First-principles data

| Crystal | Symmetry | Case | Functional | Remark | Result | experiment |
|---|---|---|---|---|---|---|
| CO2-III | Cmce | - | HSE06+D3 | - | c 6.562 Å; theoretical density 1.605 g/cc; mean NN distance 1.162 Å; smallest first-neighbour distance of carbon 1.162 Å; first-shell C bond distance (max.) 1.162 Å | CO2 (dry ice, Pa-3): density = 1560 kg/m³ |
| Ir2HgGa | Fm-3m | - | HSE06 hybrid DFT | - | cell volume per atom 15.6 Å³ per atom | - |
| PbPdMgLi | F-43m, cubic | - | MACE-MPA-0 (machine-learned potential) | - | modulus of rigidity (Hill average) 24.70 GPa; isotropic Young's modulus in the Voigt–Reuss–Hill (VRH) scheme 64.57 GPa; elastic modulus C11 71.83 GPa; elastic modulus C12 47.81 GPa; elastic modulus C44 39.85 GPa; isotropic Poisson ratio (VRH) 0.307 | - |
| ordered ZnS0.5Se0.5 | Pmn2_1, orthorhombic | - | r2SCAN meta-GGA | - | ΔHf -0.90 eV per atom | - |
| Au2HgGeS4 | Pmn21 | - | GGA-PBEsol | - | conduction-band effective mass 0.39 m0 | - |
| Mg2LaBiO6 | R3 | R3 order with 25% unlike pairs | HSE12s | - | calculated bandgap 3.48 eV | - |
| Hf3Co4Al | R-3m | - | r2SCAN meta-GGA | - | ΔHf -0.49 eV per atom | - |
| Sc2Cu2Se2TeS | P1, triclinic | at the lattice parameters of Cu2Al2Se2TeS | HSE06 hybrid DFT | - | calculated bandgap 1.65 eV | - |
| cubic antiperovskite Ca3GeO | Pm-3m, cubic | +3% (001) biaxial strain, out-of-plane dimension fixed | r2SCAN meta-GGA | doubtful | median energy of optical transitions 2.312 eV | - |
| TaLi3O4 | I-43m, cubic | - | r2SCAN+SOC | - | cell volume per atom 9.3 Å³ per atom | TaLi3O4 (C2/c): volume = 9.43 Å³/atom (293 K, diffraction) |
| Te | P3_121, trigonal | strained +3.6% in shear between [11-20] and [1-100] | r2SCAN+D3(BJ) | - | energy difference ΔE with respect to the unstrained lattice 1.699 meV per atom; τ 0.440 GPa | - |
| Al6N3As2P | Cm, monoclinic | - | GGA-PBEsol | - | cell volume per atom 15.2 Å³ per atom | - |